Calculated properties

Experimentally, unstrained RbZnF3 (Pm-3m) has a refractive index of 1.508 (powder, at 589 nm, grain immersion).
Task: estimate the GGA-PBEsol result for cubic perovskite RbZnF3 (Pm-3m) (+2% biaxial strain in the (110) plane, other dimensions held).
Answer: wavenumber of the lowest-lying optical phonon at the Brillouin zone centre (negative if imaginary) 103.3 1/cm, ε_∞ (isotropic average) 2.535 and n_avg (long-wavelength limit, mean over directions) 1.592

Q: What does SevenNet-0 (machine-learned potential) give for ordered Mg0.25Cd0.25Zn0.5Se (Cm)?
A: The wavenumber of the lowest-lying optical phonon at the Brillouin zone centre (negative if imaginary) is 43.68 1/cm.

Task: estimate the MACE-MPA-0 (machine-learned potential) result for FeCoPt (C2/m).
Answer: wavenumber of the lowest-lying optical phonon at the Brillouin zone centre (negative if imaginary) 82.81 1/cm

Q: What does LDA give for Y2ScInN4 (R-3m)?
A: The wavenumber of the lowest-lying optical phonon at the Brillouin zone centre (negative if imaginary) is 96.62 1/cm and the ε_∞ (isotropic average) is 9.857.

Task: estimate the r2SCAN+D3(BJ) result for YRh3C (Pm-3m) (+3% uniaxial strain along [111]).
Answer: wavenumber of the lowest-lying optical phonon at the Brillouin zone centre (negative if imaginary) 79.27 1/cm

Q: What does GGA-PBE give for LiRuN (P6_3mc) (+0.8% biaxial strain in the (0001) plane)?
A: The wavenumber of the lowest-lying optical phonon at the Brillouin zone centre (negative if imaginary) is 49.99 1/cm.

Task: estimate the PET-MAD-S 1.6 (machine-learned potential) result for marcasite-type NiSb2 (+0.8% biaxial strain in the (010) plane).
Answer: wavenumber of the lowest-lying optical phonon at the Brillouin zone centre (negative if imaginary) 81.98 1/cm

Task: estimate the PET-MAD-S 1.6 (machine-learned potential) result for geversite (PtSb2).
Answer: wavenumber of the lowest-lying optical phonon at the Brillouin zone centre (negative if imaginary) 68.77 1/cm

Task: estimate the MACE-MPA-0 (machine-learned potential) result for ordered CuIn0.5Ga0.5O2 (P-3m1).
Answer: wavenumber of the lowest-lying optical phonon at the Brillouin zone centre (negative if imaginary) 44.70 1/cm

Q: What does GGA-PBE give for Cd2HgTe3 (I-4m2)?
A: The wavenumber of the lowest-lying optical phonon at the Brillouin zone centre (negative if imaginary) is 29.83 1/cm.

Q: What does PBE+D3(BJ) give for PbTiBr6 (R3)?
A: The wavenumber of the lowest-lying optical phonon at the Brillouin zone centre (negative if imaginary) is 26.87 1/cm, the ε_∞ (isotropic average) is 5.837 and the n_avg (long-wavelength limit, mean over directions) is 2.416.

Task: estimate the GGA-PBEsol result for ordered GaP0.5As0.5 (P-4m2) (on the lattice of In2PAs).
Answer: wavenumber of the lowest-lying optical phonon at the Brillouin zone centre (negative if imaginary) 89.80 1/cm